{"compound": "ordered ZnS0.5Se0.5", "space_group": "P3m1", "system": "+1% biaxial strain parallel to (0001)", "method": "DFT (LDA)", "V/N [Å³/atom]": 20.5}
{"compound": "chromium disulfide", "space_group": "Fd-3m", "system": "-1.5% biaxial strain parallel to (001)", "method": "DFT (PBEsol)", "ρ [g/cm^3]": 3.901, "mean NN distance [angstrom]": 2.309, "smallest first-neighbour distance of sulfur [angstrom]": 2.309, "distance from sulfur to the furthest atom in its first coordination sphere [angstrom]": 2.322, "(001) out-of-plane strain [%]": 1.356}
{"compound": "InGaNAs", "space_group": "P3m1", "method": "LDA (VWN)", "remark": "doubtful", "average band velocity magnitude at E_F [10⁵ m/s]": 3.629}
{"compound": "ordered Sn0.125Si0.875", "space_group": "Cm", "method": "DFT (PBEsol)", "remark": "doubtful: the gap is so narrow that the bands may be crossed or inverted", "calculated VBM–CBM gap [eV]": 0.06}
{"compound": "GeZnSSe", "space_group": "P-6m2", "method": "PBE0", "calculated VBM–CBM gap [eV]": 1.68}
{"compound": "ordered InSe0.5S0.5", "space_group": "R3m", "method": "PBE+D3", "single-crystal elastic constant C13 [GPa]": 14.00, "single-crystal elastic constant C33 [GPa]": 34.56, "single-crystal elastic constant C44 [GPa]": 10.56}
{"compound": "BiAsTa2O4S4", "system": "nanosheet, in the BiPTa2O4S4 lattice", "method": "hybrid DFT (HSE06)", "remark": "doubtful", "ionization energy [eV]": 6.87}
{"compound": "KCo2Zn6In3", "space_group": "P6/mmm", "method": "DFT (PBE)", "net magnetization [μ_B/atom]": 0.10}
{"compound": "PbBiInTe4", "space_group": "I-4m2", "method": "DFT (r2SCAN)", "formation enthalpy [eV atom⁻¹]": -0.24}
{"compound": "TaOTe", "space_group": "Pmn2_1", "method": "DFT (PBE)", "remark": "doubtful: it includes the strain energy of another functional's geometry", "formation enthalpy [eV atom⁻¹]": -1.14}
{"compound": "Cd6S2SeTe3", "space_group": "Cm", "system": "+2% biaxial strain parallel to (001)", "method": "Stillinger-Weber (force field)", "E_strain [meV/atom]": 6.402, "average in-plane stress (σ_xx + σ_yy)/2 (tensile > 0) [GPa]": 1.702}
{"compound": "AgGaSeTe", "space_group": "Cc", "system": "+1.2% biaxial strain parallel to (001)", "method": "GLLB-SC", "calculated direct band gap [eV]": 0.852}
{"compound": "SnReSSe3", "space_group": "P3m1", "system": "-2% biaxial strain parallel to (0001)", "method": "PBE+D3(BJ)", "V/N [Å³/atom]": 21.1}
{"compound": "BaTiIr6Si4", "space_group": "P6/mmm", "method": "SCAN", "remark": "doubtful", "near-Fermi-level density of states (DOS, window half-width ≈ 0.4 eV) [states/eV per atom]": 0.539}
{"compound": "YInAlN3", "space_group": "P3m1", "method": "DFT (r2SCAN)", "directional harmonic mean hole mass ⟨1/m_h*⟩⁻¹ [m_e]": 0.735}
{"compound": "Au3Ag4In5", "space_group": "Cm", "system": "-1.5% biaxial strain parallel to (010)", "method": "DFT (PBEsol)", "near-Fermi-level density of states (DOS, window half-width ≈ 0.4 eV) [states/eV per atom]": 0.281, "average in-plane stress (σ_xx + σ_yy)/2 (tensile > 0) [GPa]": -2.343}
{"compound": "CoAu3AgCd3", "space_group": "P4mm", "method": "DFT (PBE)", "net magnetization [μ_B/atom]": 0.18}
{"compound": "ordered LaI1.5Br1.5", "space_group": "P-6", "method": "hybrid DFT (HSE06)", "calculated direct band gap [eV]": 3.700}
{"compound": "D022 TiAl3", "space_group": "I4/mmm", "method": "WC", "near-Fermi-level density of states (DOS, window half-width ≈ 0.2 eV) [states/eV per atom]": 0.447, "average band velocity magnitude at E_F [10⁵ m/s]": 4.534}
{"compound": "rock salt aluminum antimonide", "space_group": "Fm-3m", "method": "DFT (r2SCAN)", "near-Fermi-level density of states (DOS, window half-width ≈ 0.4 eV) [states/eV per atom]": 0.486, "E − E_ZB [meV/atom]": 311.2}
{"compound": "zirconium monogermanide", "space_group": "Cmcm", "method": "DFT (PBEsol)", "ρ [g/cm^3]": 6.549, "mean NN distance [angstrom]": 2.755, "lattice parameter a [angstrom]": 3.764, "cell parameter along the b axis [angstrom]": 6.505, "cell parameter along the c axis [angstrom]": 6.787, "avg. NN distance at the Zr site (10 neighbors) [angstrom]": 3.083}
{"compound": "Ni3Al4", "space_group": "C2/m", "method": "DFT (LDA)", "V/N [Å³/atom]": 13.5}
{"compound": "Sn2GeSiO8", "space_group": "P2/m", "method": "revPBE+D3(BJ)", "V/N [Å³/atom]": 10.5}
{"compound": "MgZn2O3", "space_group": "Imm2", "system": "+2.4% axial strain in the [001] direction", "method": "DFT (PBEsol)", "distance from oxygen to the furthest atom in its first coordination sphere [angstrom]": 1.983, "average lateral strain [%]": -1.016}
{"compound": "YSc2GaN4", "space_group": "I4/mmm", "method": "r²SCAN+D3(BJ)", "CBM effective mass [m_e]": 0.34}
{"compound": "elemental silver", "method": "DFT (PBEsol)", "near-Fermi-level density of states (DOS, window half-width ≈ 0.2 eV) [states/eV per atom]": 0.263, "average band velocity magnitude at E_F [10⁵ m/s]": 14.21, "shear modulus (VRH average) [GPa]": 34.89, "isotropic Young's modulus in the Voigt–Reuss–Hill (VRH) scheme [GPa]": 95.31, "single-crystal elastic constant C11 [GPa]": 143.2, "single-crystal elastic constant C12 [GPa]": 106.2, "experiment": "shear modulus 30.3 GPa (293 K, isotropic aggregate), Young's modulus 78 GPa, C11 124 GPa (single crystal, 300 K), C12 93 GPa (single crystal, 300 K)"}
{"compound": "SnPbHf2O6", "space_group": "Amm2", "method": "DFT (LDA)", "CBM effective mass [m_e]": 0.33}
{"compound": "Pb2CGe", "space_group": "Cm", "system": "-1% biaxial strain parallel to (100)", "method": "DFT (r2SCAN)", "remark": "doubtful", "near-Fermi-level density of states (DOS, window half-width ≈ 0.4 eV) [states/eV per atom]": 0.308}
{"compound": "ordered Ge0.125Si0.875", "space_group": "Pm", "system": "-2.4% axial strain in the [001] direction", "method": "Tersoff (force field)", "V/N [Å³/atom]": 20.1}
{"compound": "HgMg3S3Se", "space_group": "P3m1", "method": "DFT (PBE)", "ρ [g/cm^3]": 3.745, "mean NN distance [angstrom]": 2.506, "lattice parameter a [angstrom]": 4.132, "cell parameter along the c axis [angstrom]": 13.46, "avg. NN distance at the Mg site (4 neighbors) [angstrom]": 2.499}
{"compound": "BaTiO3", "space_group": "Pm-3m", "system": "on the lattice of PbTiO3", "method": "DFT (r2SCAN)", "remark": "doubtful", "directional harmonic mean hole mass ⟨1/m_h*⟩⁻¹ [m_e]": 1.153}
{"compound": "Co3ZnC", "space_group": "Pm-3m", "method": "SevenNet-0 (machine-learned potential)", "B_0 [GPa]": 206}